Ba$_2$Sn$_4$Sr$_3$ (space group P2$_1$/c) | HSE06 | calculated VBM–CBM gap: 0.00 eV
pyrophosphoryl fluoride (P$_2$O$_3$F$_4$) (space group Pcca) | r2SCAN+rVV10 | electron band mass: 0.62 mₑ
InRh$_2$Zr$_2$ (space group P4/mbm) | r2SCAN | imaginary part of the interband dielectric function at 3 eV: 18 | imaginary part of the interband dielectric function at 5 eV: 12
Al$_3$F$_{12}$NaTl$_2$ (space group R$\bar{3}$m) | r2SCAN | electron band mass: 1.60 mₑ
magnesium selenide (MgSe) (space group Pm$\bar{3}$n) | r2SCAN+rVV10 | band-gap shift per unit pressure: 44.8 meV/GPa | calculated ∂E$_g$/∂(ln V): -1.80 eV | calculated change in the smallest direct energy gap per unit volumetric strain: -1.80 eV | bulk modulus: 40.1 GPa; vs experimental value: MgSe (Fm-3m): bulk modulus = 62.8 GPa (powder, energy-dispersive X-ray diffraction under pressure)
Ca2GaAlO5 (space group Ima2) | HSE06 | calculated VBM–CBM gap: 4.48 eV
As$_4$Ga$_2$Sr$_3$ (space group C2/c) | r2SCAN + spin-orbit coupling | r2SCAN band gap with spin-orbit coupling: 1.06 eV
TlAgTe (space group Pnma) | r2SCAN+rVV10 | occupied Te 5s band centre relative to the VBM: -11.10 eV | n(Te 5p) per atom summed over filled states: 4.5 | occupied Te 5p band centre relative to the VBM: -2.43 eV
Ca$_3$SiZn$_3$ (space group C2/m) | r2SCAN | elastic stiffness C44: 35.9 GPa | elastic stiffness C55: 22.1 GPa | elastic stiffness C66: 28.4 GPa | elastic stiffness C15: 0.5 GPa | elastic stiffness C25: 3.1 GPa | elastic stiffness C35: 0.6 GPa
Ge$_4$Mo$_2$Sc$_3$ (space group Pnma) | r2SCAN | closest Ge–Ge contact distance: 2.51 Å | shortest Mo–Ge distance: 2.55 Å | shortest Sc–Ge distance: 2.69 Å
GaS$_8$Zr$_4$ (space group F$\bar{4}$3m) | r2SCAN | unscreened Drude ħω_p: 2.90 eV | lowest bulk plasmon energy: 1.49 eV | transparency bandwidth above the plasmon resonance: 0.00 eV | solar absorptance of an opaque sample: 65 % | visible transmittance T$_{vis}$ at a film thickness of 10 nm: 83 % | average imaginary part of the interband relative permittivity (800–2500 nm): 8.5
Sr3MgIn2 (space group P4/mmm) | r2SCAN | volume per atom: 34.5 Å^3/atom
PtRhW$_2$ (space group P4/mmm) | r2SCAN | partial DOS of W 5d states at E$_F$ per eV and W atom: 0.75 | partial DOS of Rh 4d states at E$_F$ per eV and Rh atom: 0.43 | partial DOS of Pt 5d states at E$_F$ per eV and Pt atom: 0.26
HfRh$_4$Zr$_3$ (space group P4/mmm) | r2SCAN | partial DOS of Hf 5d states at E$_F$ per eV and Hf atom: 0.67 | partial DOS of Zr 4d states at E$_F$ per eV and Zr atom: 0.99 | partial DOS of Rh 4d states at E$_F$ per eV and Rh atom: 0.72
Ag3B5O9 (space group P212121) | r2SCAN | hole effective mass along the b axis: 2.0 mₑ | effective mass of holes in the c direction: 7.5 mₑ | a-axis hole mass m$_h$,a: 7.9 mₑ
Ca$_2$S$_3$Sr (space group P$\bar{3}$m1) | r2SCAN | r²SCAN energy gap without spin-orbit interaction: 2.81 eV